Calculated properties

[r²SCAN+rVV10] LiAgF6 in P-31c: volume per atom = 12.6 Å3/atom
[HSE06] Bi12Ga11BO48 in Cmm2, no spin: volume per atom = 11.5 Å3/atom
[r2SCAN] MoCoB in Pnma: volume per atom = 10.1 Å3/atom; vs experiment: volume = 10.39 Å³/atom (diffraction)
[r2SCAN] W3TeO12 in P1: volume per atom = 12.6 Å3/atom
[r²SCAN+U] Mn35Sb2O40 in P-1: volume per atom = 11.4 Å3/atom
[HSE06+D3] SnO in Cmcm: volume per atom = 19.9 Å3/atom; vs experiment: SnO (P4/nmm): volume = 17.46 Å³/atom (diffraction)
[r2SCAN] TlCu4Ni2Se4 in C2/m: volume per atom = 18.5 Å3/atom
[r2SCAN] Pd6Sn2B in Fm-3m: volume per atom = 15.4 Å3/atom